Computed values

antifluorite K$_2$Se
functional: DFT (r2SCAN)
atomic volume: 37.8 Å3/atom
lab value: volume 37.69 Å³/atom (diffraction)

SrCu2As2 (P-3m1)
functional: PBEsol+D3(BJ)
density of states N(E) averaged over approximately E$_F$ ± 0.2 eV: 0.669 states/eV per atom

Cu$_3$Ag$_3$Sn$_2$ (Pmm2, orthorhombic), -1% (001) biaxial strain
functional: DFT (LDA)
density of states N(E) averaged over approximately E$_F$ ± 0.2 eV: 0.270 states/eV per atom

La2YAl3O9 (P4/mmm)
functional: DFT (PBE)
minimum optical phonon frequency ω$_{min}$ at the Γ point (imaginary modes negative): -92.17 cm^-1

PtNi$_3$ (Pmmm, orthorhombic)
functional: DFT (PBE)
E$_{form}$: -0.04 eV atom⁻¹

CaTi$_2$O$_5$ (Pmmn, orthorhombic), at 15 gigapascals
functional: PET-MAD-S 1.6 (machine-learned potential)
atomic volume: 10.5 Å3/atom

demicheleite-(I) (BiSI) (Pnma, orthorhombic)
functional: PBE+D3(BJ)
atomic volume: 29.9 Å3/atom
lab value: volume 29.62 Å³/atom (diffraction)

TaAg (Cmmm, orthorhombic)
functional: DFT (PBE)
atomic volume: 17.9 Å3/atom

MgCd$_2$ZnS$_4$ (R3m, rhombohedral)
functional: LAK
remark: doubtful: it includes the strain energy of another functional's geometry
E$_{form}$: -1.15 eV atom⁻¹

AlTaC$_2$ (P6$_3$mc, hexagonal)
functional: PET-OMat-S (machine-learned potential)
B$_0$: 161 GPa

VS2 (Pa-3)
functional: DFT (PBE)
remark: doubtful
density of states N(E) averaged over approximately E$_F$ ± 0.4 eV: 0.923 states/eV per atom
DOS spin polarization near E$_F$: 52.62 %

Re$_2$AlB$_2$ (Cmmm, orthorhombic)
functional: PET-OMat-S (machine-learned potential)
isotropic shear modulus μ (Hill approximation): 123.7 GPa
E$_{Hill}$: 324.4 GPa
Poisson's ratio (Voigt–Reuss–Hill average): 0.311
longitudinal sound velocity v$_l$ (polycrystalline): 5.895 km/s
S-wave velocity of the polycrystalline material: 3.085 km/s
Debye temperature Θ$_D$ from the average sound velocity: 465.4 K

KMgAs (P4/nmm, tetragonal), -3% (100) biaxial strain
functional: PW91
ΔE vs. the undeformed cell: 10.38 meV atom⁻¹
mean in-plane normal stress in the tension-positive convention: -2.211 GPa

Hg$_3$S$_2$Se (C2, monoclinic)
functional: HSE06@PBE
calculated direct gap E$_g$,dir: 1.599 eV

LaAu$_3$SiAl (P2/m, monoclinic), -3% [100] uniaxial strain
functional: DFT (PBEsol)
density of states N(E) averaged over approximately E$_F$ ± 0.2 eV: 0.357 states/eV per atom
ΔE vs. the undeformed cell: 7.577 meV atom⁻¹
uniaxial normal stress (compression negative): -4.255 GPa

NbTi$_2$Mo$_3$N$_6$ (P3m1, trigonal), at 5 gigapascals
functional: DFT (PBE)
density of states N(E) averaged over approximately E$_F$ ± 0.4 eV: 0.523 states/eV per atom

SnTe, sheet
functional: DFT (LDA)
E$_{form}$: -0.10 eV atom⁻¹

CaB$_2$SnO$_6$ (R$\bar{3}$, rhombohedral)
functional: optB88-vdW
CBM effective mass: 0.73 mₑ

ZrTiS3Se (P3m1), +1% uniaxial strain along [11-20]
functional: rev-vdW-DF2
density of states N(E) averaged over approximately E$_F$ ± 0.2 eV: 0.196 states/eV per atom
ΔE vs. the undeformed cell: 0.688 meV atom⁻¹
uniaxial normal stress (compression negative): 1.137 GPa

W$_3$MoS$_5$Se$_3$ (Pm, monoclinic), at 4 gigapascals
functional: rev-vdW-DF2
a: 5.506 Å
b-axis length: 3.183 Å
c lattice constant: 12.18 Å
theoretical density: 8.130 g/cm³
mean nearest-neighbor separation: 2.433 Å
shortest W–neighbor distance in the first coordination shell: 2.395 Å

In5Sb4Bi (I-4m2)
functional: DFT (PBE)
remark: without LO-TO splitting
highest-frequency Γ mode without LO–TO splitting: 168 cm^-1

TiSi2O6 (C2)
functional: DFT (PBEsol)
shortest Si–neighbor distance in the first coordination shell: 1.626 Å
distance from Si to its farthest first-shell neighbor: 1.630 Å

Al$_2$Se$_3$ (P$\bar{3}$m1, trigonal), +0.8% [1$\bar{1}$00] uniaxial strain
functional: HSE06@PBE
calculated direct gap E$_g$,dir: 1.855 eV
lab value: unstrained Al2Se3 (wurtzite, P63mc): band gap 3.1 eV (298 K)

HfSiO4 (F-43m)
functional: hybrid DFT (HSE06)
calculated direct gap E$_g$,dir: 7.345 eV